Calculated properties

Compound	Space group	System	lab value	Theory	Remark	Result
Ti3AuH3	Pm-3n	W substituting for Ti, 1 in 12	-	WC	-	density of states within about 0.4 eV of the Fermi level 0.593 states/eV per atom
CuGa2AsSe2	Cmc21	(010) surface, 6.8 Å film	-	HSE	-	mean distance to the nearest neighbour 2.381 Å; distance between the film's outermost nuclei 5.425 Å; shortest distance between two atoms 2.348 Å
KNaTl2O2	Cm	(010) surface, 3.5 Å film	-	r²SCAN	-	electron affinity 1.29 eV
Fe2PdNi6	C2/m	(001) surface, 21.4 Å film	-	GGA-PBEsol	-	mean distance to the nearest neighbour 2.429 Å; distance between the film's outermost nuclei 20.41 Å; shortest distance between two atoms 2.351 Å
trigonal Ca₂Pd₆Sb₃	P31m	Bi_Sb, 1/9 substitution	-	HSE	-	density of states within about 0.4 eV of the Fermi level 0.246 states/eV per atom
monoclinic ordered Zr₁.₅Ti₁.₅Sn	Pm	-	-	GGA-PBEsol	-	volume 19.7 Å³ per atom
tetragonal Co₄Pt₅Ni₄	I4/m	-	-	EAM (force field)	-	volume 12.3 Å³ per atom
VCuAl	P4/nmm	-	-	r²SCAN	-	density of states within about 0.4 eV of the Fermi level 0.539 states/eV per atom
tetragonal Rh₃Pd (110)	P4/mmm	3.8 Å thick film	-	HSE	doubtful: it includes the strain energy of another functional's geometry	surface energy 2.31 J/m²
tetragonal Y₂IrPt₃Al₄	P4̄m2	neutral V_Y, 40-site supercell	-	DFT-LDA	-	density of states within about 0.4 eV of the Fermi level 0.541 states/eV per atom
NiAl5	-	(110) film, about 8 Å thick, with Co for the outermost Al	-	HSE	-	net magnetic moment 0.71 μB per atom
Ta2NbSe6H3	Cm	-	-	mBEEF	doubtful	mean electron effective mass 0.60 electron masses
RbIn5S8	C2/m	As substituting for S (site 2 of 4), 6.25% As	-	r²SCAN	-	lattice constant a 19.52 Å; lattice constant b 3.858 Å; lattice constant c 9.397 Å; mean distance from the doped site to its 5 nearest neighbours 2.863 Å; change in volume per atom 2.042 %
hexagonal HfMn₅O₆	P6̄	-	-	HSE03	not the ground state	net magnetic moment 1.93 μB per atom
rhombohedral Zr₃Pd₄	R3̄	Cu_Pd (site 2 of 3), 1/16 substitution	-	HSE	-	density of states within about 0.4 eV of the Fermi level 0.517 states/eV per atom
tetragonal MgAuZn₂	I4/mmm	-	-	r²SCAN	-	volume 15.7 Å³ per atom
KYSiSe2S2	P21	-	-	r²SCAN	-	volume 26.5 Å³ per atom
orthorhombic TiTa₂Ge₆	C222	-	-	PET-OMAD-S (machine-learned potential)	-	shear modulus (Hill average) 99.73 GPa; Young's modulus (Hill average) 243.4 GPa; Poisson's ratio (Hill average) 0.220; longitudinal speed of sound in a polycrystal 5.288 km/s; transverse speed of sound in a polycrystal 3.167 km/s; elastic Debye temperature 416.7 K
Sn2Si5	P1	B substituting for Si (site 10 of 10), 1 in 20	-	r²SCAN	doubtful	substitution energy 0.64 eV
YZn₂Ga	-	(101̄0)-cut slab, ~7 Å thick, indexed on the ordered crystal's axes	-	r²SCAN	-	work function 3.05 eV
triclinic Ga₈TeSe₅S₂	P1	Ge_Ga (site 6 of 8), 1/16 substitution	-	TASK	doubtful: the moment doesn't fit the electron count, so bands are partly filled on this k-mesh	net spin moment of the cell 0.556 μB; largest spin moment on one atom 0.100 μB
ZrPt5Sb	P4/mmm	Sc substituting for Zr, 1 in 4	-	mBEEF	-	density of states within about 0.4 eV of the Fermi level 0.387 states/eV per atom
monoclinic ZrO2	P21/c	Si substituting for O (3-fold site), 1 in 16	undoped ZrO2 (P21/c): band gap = 5.5 eV	LMBJ	-	calculated widest gap near the Fermi level 1.996 eV; calculated gap between filled and empty levels 1.590 eV
tetragonal MnFe₂Pt₂Ni₅	P4/mmm	Cu_Ni (next to 4 Fe, 4 Ni and 4 Pt), dopant: Cu, 20%	-	vdW-DF2	-	density of states within about 0.4 eV of the Fermi level 1.235 states/eV per atom; spin polarisation near the Fermi level -12.79 %; net spin moment of the cell 7.776 μB; largest spin moment on one atom 2.585 μB
Ca2VO4	Pbam	(010) surface, 9.2 Å film	-	GGA-PBEsol	-	ionization potential 2.41 eV
Tl2RuCl2Br4	C2/m	(001) surface, 11.6 Å film	-	GGA-PBEsol	-	density of states within about 0.2 eV of the Fermi level 0.570 states/eV per atom; spin polarisation near the Fermi level -95.60 %; largest spin moment on one atom 1.208 μB
monoclinic Ag₂HgSnS₃Se	Cm	Cl_S (site 1 of 2), 1/12 substitution	-	GGA-PBEsol	-	substitution energy 0.03 eV
V5Au	Cmmm	(100) surface, 6.5 Å film	-	GGA-PBEsol	-	density of states within about 0.2 eV of the Fermi level 1.411 states/eV per atom
monoclinic Sr₂Hf₃S₈	C2/m	Br_S (site 1 of 3), 1/16 substitution	-	PET-MAD-S 1.6 (machine-learned potential)	-	substitution energy 0.40 eV
orthorhombic RbBeCl₃	Cmc2₁	-	-	GGA-PBEsol	-	formation energy -1.75 eV per atom
NbW3Mo6	P21/m	(100) surface, 14.9 Å film	-	GGA-PBEsol	-	work function 3.69 eV
tetragonal Ag₆InSb	P4/mmm	Li_Ag (next to 8 Ag, 2 In and 2 Sb), 1/24 substitution	-	GGA-PBEsol	-	density of states within about 0.4 eV of the Fermi level 0.270 states/eV per atom